DFT results

At the HSE06@PBE level, the (100) surface of MgSiO3 in C2/m (12.6 Å film) shows an ionisation energy of 9.1 eV. At the DFT (PBEsol) level, the (11-20) face of Cd2 S1 Se1 in R-3m, rhombohedral (thickness t = 7.8 Å) shows an ionisation energy of 5.1 eV. Measurements on Ag (Fm-3m) find a work function of 4.26 eV (pure bulk). At the DFT (PBE) level, the (0001) face of hexagonal close-packed Ag (thickness t = 21.1 Å) (remark: doubtful: the k-mesh, or the interpolation on it, may be too coarse) shows a work function Φ of 4.4 eV. According to DFT (PBE), Nb2 Se10 Ta1 V1 in Pm, monoclinic (remark: doubtful: it includes the strain energy of another functional's geometry) has a mixing energy relative to TaNbSe5 and VNbSe5 in the P2/m structure of 0.687 meV per atom. In experiments on S1 Se1 Sn1 (alloy, P-3m1), the band gap is 1.59 eV (nanostructure, diffuse reflectance). At the PBE+D3(BJ) level, a Bi atom occupying a Sn lattice site (next to 6 S) in S1 Se1 Sn1 in P3m1, trigonal (1 in every 8 substituted) shows a calculated largest energy gap near the Fermi level of 0.280 eV and a calculated E_LUMO − E_HOMO of 0.000 eV. According to SevenNet-l3i5 (machine-learned potential), the (110) face of MoSi2-type Hf2Cu in I4/mmm, tetragonal (thickness t = 8.8 Å) has a specific surface energy of 1.4 J m⁻². According to PET-OMat-S (machine-learned potential), the (100) face of Ga3 Ru1 in P4_2/mnm, tetragonal (thickness t = 9.6 Å) has a specific surface energy of 1.8 J m⁻². According to DFT (PBEsol), a neutral Si interstitial in HfTaSi2 in R-3m (28-atom cell) has a DOS within ~0.4 eV of E_F of 0.487 states/eV per atom.